DFT results

orthorhombic ordered Cd0.2Zn0.8O (Immm, orthorhombic), +3% uniaxial strain along [010] / DFT-r2SCAN / lattice constant a: 3.035 Å / lattice constant b: 4.568 Å / lattice constant c: 15.32 Å / density: 7.101 g/cm³ / mean distance to the nearest neighbour: 2.111 Å / shortest distance from Cd to its first shell of neighbours: 2.284 Å
Ru2PtAl3 (P4/mmm), at 10 GPa / SevenNet-l3i5 (machine-learned potential) / volume: 13.2 Å³/atom
orthorhombic Co1 Ga2 Hf1 (Cmcm, orthorhombic) / DFT-r2SCAN / lattice constant a: 3.991 Å / lattice constant b: 9.402 Å / lattice constant c: 6.351 Å / density: 10.51 g/cm³ / mean distance to the nearest neighbour: 2.467 Å / shortest distance from Co to its first shell of neighbours: 2.409 Å
Pd7Pb (Fm-3m), at 2 GPa / BEEF-vdW / volume: 16.5 Å³/atom
monoclinic Au8 Cu2 Mn1 (C2/m, monoclinic), -0.75% biaxial strain in the (100) plane / DFT-PBEsol / longest distance from Au to its first shell of neighbours: 3.046 Å / strain normal to the (100) plane: 1.244 %
rhombohedral Bi3 Ca1 Fe3 O12 Ti1 (R3, rhombohedral) / DFT-PBEsol (remark: doubtful) / volume: 11.6 Å³/atom
tetragonal Fe5 Ga1 Mn2 (I4/mmm, tetragonal) / DFT-PBEsol / calculated band gap: 0.00 eV
trigonal Al3 Pt2 (P-3m1, trigonal), +2% uniaxial strain along [11-20] / DFT-HSE06 / density of states within about 0.2 eV of the Fermi level: 0.152 states/eV per atom
Nb (Im-3m) / DFT-HSE06 / volume: 17.9 Å³/atom [experimental value: volume = 18.56 Å³/atom (diffraction)]
tetragonal As1 Au1 Zn1 (P-42m, tetragonal) / DFT-r2SCAN / density: 9.661 g/cm³ / mean distance to the nearest neighbour: 2.657 Å / lattice constant a: 6.285 Å / lattice constant c: 5.870 Å
Sc4BiS3 (I4/mmm) / MACE-MPA-0 (machine-learned potential) / elastic constant C44: 29.38 GPa / Poisson's ratio (Hill average): 0.268 / longitudinal speed of sound in a polycrystal: 5.239 km/s / transverse speed of sound in a polycrystal: 2.951 km/s / elastic Debye temperature: 358.1 K
MnB4 (Pnnm), -0.75% uniaxial strain along [001] / DFT-PBEsol / longest distance from Mn to its first shell of neighbours: 2.223 Å / mean transverse strain: 0.124 %
monoclinic ordered Si0.5Ge0.5O2 (P21/c, monoclinic), on the lattice of TiGeO4 / HSEsol / calculated band gap: 2.95 eV
B2 VRu, +2.4% uniaxial strain along [111] / mBEEF / volume: 13.3 Å³/atom [experimental value: unstrained VRu (Pm-3m): volume = 13.50 Å³/atom (diffraction)]
hexagonal Na1 Sb1 Sn1 (P63mc, hexagonal) / DFT-HSE06 / calculated band gap: 0.16 eV
monoclinic Ca2 O8 V3 (C2/m, monoclinic), -1.5% biaxial strain in the (001) plane / DFT-HSE06 / largest spin moment on one atom: 0.851 μB / energy relative to the unstrained cell: 3.209 meV/atom / mean in-plane stress, positive in tension: -2.921 GPa